Simulation summary

rock-salt vanadium monoxide by PBEsol => V/N 9 Å3/atom; vs observed: volume = 8.74 Å³/atom (diffraction)
Ba2SmInSe5 (space group Cmc21, No. 36) by PBEsol => cell parameter a 4.272 Å, b lattice parameter 18.729 Å, cell parameter along the c axis 13.154 Å; vs observed: a = 4.287, b = 18.805, c = 13.25 Å (153 K, diffraction, on the paper's own axes)
Gd4GaSbS9 (space group Aea2, No. 41) by vdW-DF2 => site-resolved spin magnetic moment of Gd 6.88 μB
Ba2TiO4 (space group P21/c) by r2SCAN => atomization energy per atom 6.16 eV/atom
A15 Mo3Ga (space group Pm-3n, No. 223) by HSEsol => V/N 15 Å3/atom; vs observed: volume = 15.06 Å³/atom (65 K, diffraction)
Cu3Mg(OH)6Cl2 (space group P-3m1) by PBE+D3 => site-resolved spin magnetic moment of Cu 0.62 μB
NaCl-type rubidium hydride by r2SCAN => heat of formation -0.3 eV/atom; vs observed: formation enthalpy = -12 kcal/mol (rock-salt, 298 K)
CoFe2O4 (cobalt ferrite) (space group Imma, No. 74) by r2SCAN0 => V/N 10 Å3/atom
rutile nickel(II) fluoride by revPBE => site-resolved spin magnetic moment of Ni 1.63 μB; vs observed: ordered moment = 2 μB (rutile, for Ni)
rhombohedral bismuth ferrite by vdW-DF2 => heat of formation -1.5 eV/atom
monoclinic copper germanium sulfide (space group Cc, No. 9) by revPBE => isotropic modulus of rigidity 32.2 GPa, polycrystalline elastic modulus E 82.9 GPa, Poisson's ratio (polycrystalline average) 0.287, elastic modulus C11 120 GPa, elastic modulus C12 42.1 GPa, elastic modulus C13 34.8 GPa
Y3Sc2Al3O12 (yttrium scandium aluminum garnet) (space group Ia-3d, No. 230) by HSE06 => calculated smallest direct gap 6.13 eV; vs observed: band gap = 6.0 eV (garnet, 298 K)
Heusler Ru2MnSi by B3LYP => heat of formation -0.5 eV/atom
GdScS3 (space group Pnma) by vdW-DF2 => site-resolved spin magnetic moment of Gd 6.88 μB
Ba2YCu4O8 (space group Cmmm) by optB86b-vdW => heat of formation -1.9 eV/atom
cubic magnesium stannide, r2SCAN-optimized structure by HSE06 (remark: on the structure from r²SCAN) => ε_inf 15.7; vs observed: electronic permittivity = 16.4 (near-infrared refractive index)
InI (indium(I) iodide) (space group Cmcm, No. 63) by r2SCAN+rVV10 => static relative permittivity 44; vs observed: static permittivity = 26 (orthorhombic, 298 K)
RuGa2 (space group Fddd, No. 70) by HSE06 => V/N 14 Å3/atom
cubic zirconium dioxide (space group Fm-3m, No. 225) by rev-vdW-DF2 => V/N 11 Å3/atom; vs observed: volume = 11.34 Å³/atom (diffraction)
cyanospinel potassium tetracyanocadmate by vdW-DF2 => cell parameter a 13.005 Å; vs observed: a = 12.84 Å (spinel)
K3YF6 (space group P21/c) by RPBE => V/N 21 Å3/atom
B1 yttrium monosulfide by r2SCAN => atomization energy per atom 5.79 eV/atom
distorted rutile molybdenum dioxide by PBE0 => heat of formation -1.9 eV/atom; vs observed: formation enthalpy = -2.035 eV/atom (298 K)
zinc-blende cadmium telluride, structure from r2SCAN with the rVV10 vdW correction by LC-ωPBE => calculated smallest direct gap 5.94 eV; vs observed: band gap = 1.56 eV (bulk)
Pd2Al (space group Pnma, No. 62) by PBE0 => cell parameter a 5.437 Å, b lattice parameter 4.052 Å, cell parameter along the c axis 7.814 Å
carobbiite (potassium fluoride) by HSEsol => elastic modulus C33 74.1 GPa, elastic modulus C44 14.0 GPa, elastic modulus C66 14.0 GPa; vs observed: C44 = 12.5 GPa (cubic, single crystal, 298 K)
ZnSc2S4 thiospinel, r2SCAN-optimized structure by HSE06 => calculated smallest direct gap 1.57 eV; vs observed: band gap = 2.07 eV (powder, diffuse reflectance)
Cs2HgSn3S8 (space group P212121, No. 19) by r2SCANh => V/N 32 Å3/atom; vs observed: volume = 30.25 Å³/atom (293 K, diffraction)
orthorhombic copper germanate (space group Pmma, No. 51) by LDA => site-resolved spin magnetic moment of Cu 0.51 μB
Cr2AlC MAX phase (space group P63/mmc) by rev-vdW-DF2 => V/N 11 Å3/atom
CaZnOS (calcium zinc oxysulfide) (space group P63mc, No. 186) by optB88-vdW => V/N 17 Å3/atom
α-arsenic tritelluride by rVV10 => cell parameter a 14.585 Å, b lattice parameter 4.138 Å, cell parameter along the c axis 10.226 Å, beta 96.48 degrees; vs observed: a = 14.4 Å (300 K, on the paper's own axes)